Calculated properties

monoclinic ordered Hf0.75Zr0.25Se1.5Te0.5 (Pm) was studied in r²SCAN+rVV10, where its volume equals 27.0 Å³/atom.

Within DFT-PBE, cubic ordered PbSe0.25S0.75 (Pm-3m) (under biaxial strain of -1.2% in the (001) plane) is found to have an energy relative to the unstrained cell of 3.637 meV/atom and a mean in-plane stress, positive in tension of -1.768 GPa.

Within DFT-PBEsol, tetragonal La2LiRh2 (P4/mbm) is found to have a lowest optical phonon at the zone centre (negative if imaginary) of 31.21 cm⁻¹.

Within DFT-r2SCAN, Cu3Au-type MnNi3 is found to have a volume of 11.2 Å³/atom. In the lab, it shows a volume of 11.60 Å³/atom (diffraction).

Within DFT-PBE, rhombohedral ordered Sc0.5Al0.5N (R-3m) is found to have an energy of formation of -1.56 eV/atom.

TiCu (P-6m2) was studied in EAM (force field) (remark: doubtful: it relaxed to a cell whose proportions differ from the given one's by over 8%), where its bulk modulus equals 97 GPa.

rhombohedral ordered Zr0.75Ti0.25N (R-3m) was studied in PET-OMat-S (machine-learned potential), where its volume equals 11.5 Å³/atom.

SrMnPb2 (P4/nmm) was studied in revPBE, where its density of states within about 0.2 eV of the Fermi level equals 0.696 states/eV per atom and its largest spin moment on one atom equals 3.678 μB.

Within DFT-r2SCAN, trigonal Cr2HfN4W (P3m1) (under biaxial strain of -3% in the (0001) plane) (remark: doubtful) is found to have a volume of 9.1 Å³/atom.

Within DFT-PBEsol, GaNbO4 (P21/c) (on the lattice of AlNbO4) is found to have a mean distance to the nearest neighbour of 1.945 Å and a mean distance from the Ga site to its 6 nearest neighbours of 1.965 Å.

Within DFT-PBE, hexagonal MoN7W6 (P-6m2) (+3% equibiaxial strain in (11-20), other strain components zero) is found to have a computed band gap of 0.00 eV.

anatase-type ZrO2 (I41/amd) (-1.5% uniaxial strain along [001]) was studied in DFT-PBEsol, where its volume equals 14.1 Å³/atom. When unstrained ZrO2 (P21/c) is measured, the volume is 11.74 Å³/atom (diffraction).

Within rVV10, tetragonal AgHf (P4/nmm) is found to have a volume of 20.0 Å³/atom.

Within DFT-PBE, PbZnSe2 (P3m1) is found to have a lattice constant a of 4.139 Å, a lattice constant c of 8.323 Å, a density of 5.790 g/cm³, a mean distance to the nearest neighbour of 2.611 Å, a shortest distance from Zn to its first shell of neighbours of 2.485 Å and a longest distance from Zn to its first shell of neighbours of 2.622 Å.

GeSi5N8 (Pm) was studied in HSE06@PBE, where its computed smallest direct gap equals 5.827 eV.

TiIr2NbO8 (Cmmm) was studied in DFT-r2SCAN (remark: doubtful: it includes the strain energy of another functional's geometry), where its energy of formation equals -2.03 eV/atom.

Within rSCAN, Hf2Zr3N5 (I4/mmm) (on the lattice of Hf2Ti3N5) is found to have a density of states within about 0.2 eV of the Fermi level of 0.267 states/eV per atom.

Cu3AsP2Cl2 (Fmm2) was studied in PET-OMAD-S (machine-learned potential), where its volume equals 19.0 Å³/atom.

Within DFT-r2SCAN, orthorhombic ordered Hf0.5Ti0.5TaO4 (C222) (remark: doubtful: it includes the strain energy of another functional's geometry) is found to have an energy of formation of -3.17 eV/atom.

monoclinic AlO4Ta (C2/m) (-3.6% equibiaxial strain in (001), other strain components zero) was studied in DFT-PBEsol, where its hole mass (harmonic mean over directions) equals 2.381 m_e and its mean in-plane stress, positive in tension equals -19.99 GPa.

orthorhombic Hf2NaO6Sc (Pmm2) (keeping the NaLuHf2O6 lattice) was studied in DFT-PBEsol (remark: doubtful), where its hole mass (harmonic mean over directions) equals 1.769 m_e.

Within DFT-PBE, rhombohedral NSe3Tl3 (R3m) is found to have an energy of formation of 0.11 eV/atom.

Within DFT-PBE, orthorhombic ordered In0.5Ga0.5Te (I222) (under biaxial strain of -4.5% in the (001) plane) (remark: without LO-TO splitting) is found to have a top optical phonon of 203 cm-1.

monoclinic InO6Sr2Ta (C2/m) (under biaxial strain of +1% in the (100) plane) was studied in PET-OMat-S+D3(BJ) (machine-learned potential), where its energy relative to the unstrained cell equals 2.452 meV/atom and its mean in-plane stress, positive in tension equals 2.852 GPa.

Within PET-OMat-S (machine-learned potential), rhombohedral NiO (R-3m) (under biaxial strain of +2% in the (0001) plane) is found to have a volume of 9.6 Å³/atom. Experiment gives unstrained NiO (Fm-3m) a volume of 9.08 Å³/atom (diffraction).

Within LAK, orthorhombic I2OSr2 (Cmmm) is found to have a mean electron mass of 0.65 m_e.

orthorhombic FeNiPt (Imm2) (keeping the FeCoNi lattice) was studied in DFT-PBEsol, where its density of states within about 0.2 eV of the Fermi level equals 1.118 states/eV per atom, its mean Fermi velocity equals 3.088 10⁵ m/s, its spin polarisation near the Fermi level equals 20.27 % and its largest spin moment on one atom equals 2.285 μB.

orthorhombic As2Ru (Pnnm) (keeping the RuP2 lattice) was studied in AM05 (remark: doubtful: the gap is so narrow that the bands may be inverted), where its mean electron mass equals 0.63 m_e.

rhombohedral ReSSe (R3m) was studied in PBE+D3(BJ), where its volume equals 17.8 Å³/atom.

Within revPBE, trigonal MoNbRu (P3m1) is found to have a computed band gap of 0.00 eV.

tetragonal CoF4In2 (I4/mmm) was studied in DFT-HSE06, where its largest spin moment on one atom equals 2.641 μB.

Within DFT-PBE, a two-dimensional crystal of ordered HgGaS0.5Se1.5 is found to have a density of states within about 0.2 eV of the Fermi level of 0.537 states/eV per atom.